Crystal; Space group; Method; Mean atomic volume [Å³/atom]; experiment
YInAl10N12; P-1; DFT (PBE); 9; -
PtSeTe; P3m1; PET-OMAD-S (machine-learned potential); 22; -
WGeSi; Cmcm; PET-MAD-S 1.6 (machine-learned potential); 14; -
NbTaTe₈; P422; DFT (r2SCAN); 30; -
CaAg₂NI; P4/mmm; DFT (PBE); 21; -
HfGeSi₂O₈; P2₁; DFT (PBEsol); 18; -
orthorhombic MgSiN₂; Pna2₁; PET-MAD-S 1.6 (machine-learned potential); 11; -
La3YAl4O12; Im-3m; DFT (PBEsol); 10; -
MnNa₄K₂Cl₈; I4/mmm; PET-OMat-S (machine-learned potential); 28; -
HgTe; F-43m; DFT (PBEsol); 34; volume = 33.70 Å³/atom (diffraction)
GaTe; I4/mcm; DFT (PBE); 28; GaTe (C2/m): volume = 29.94 Å³/atom (diffraction)
InAgCs₂Cl₆ double perovskite; -; PET-OMat-S+D3(BJ) (machine-learned potential); 29; volume = 28.68 Å³/atom (213 K, diffraction)
RuPt; P-6m2; PET-OMat-S (machine-learned potential); 15; -
beta-ZrNI; -; PBE+D3(BJ); 21; -
CoWHf; Fmmm; MACE-MPA-0 (machine-learned potential); 16; -
InSc₃YN₅; Cm; SevenNet-0 (machine-learned potential); 12; -
CoNiAs2; P-3m1; DFT (PBE); 14; -
Pt₄Ru; Immm; DFT (PBEsol); 15; -
Hf₂Te₃S₃; Pm; PBE+D3(BJ); 24; -
InAlSeTe; P3m1; rev-vdW-DF2; 30; -
B2 MgY; Pm-3m; SevenNet-0 (machine-learned potential); 28; volume = 27.65 Å³/atom (diffraction)
SiGeN₂O; Cc; MACE-MPA-0+D3(BJ) (machine-learned potential); 13; -
Sb₂Te₃; R-3m; DFT (LDA); 31; volume = 31.24 Å³/atom (diffraction)
TaSiC₂; P6₃mc; MACE-MPA-0 (machine-learned potential); 12; -
GaAlN2; P-4m2; PET-OMat-S (machine-learned potential); 11; -
Mo₅W₂; C2/m; SevenNet-l3i5 (machine-learned potential); 16; -
In₃PAs₂; P3m1; PET-OMat-S (machine-learned potential); 29; -
AlN; Fm-3m; DFT (PBEsol); 8; AlN (P63mc): volume = 10.43 Å³/atom (diffraction)
Ti₂CaBaO₆; P4/mmm; rigid-ion Morse (force field); 12; -
Y₂InSc₅N₈; Pm; DFT (PBEsol); 12; -
Hf₂In₂O₇; C2/m; DFT (PBEsol); 15; -
In₂BrI; Amm2; DFT (PBEsol); 32; -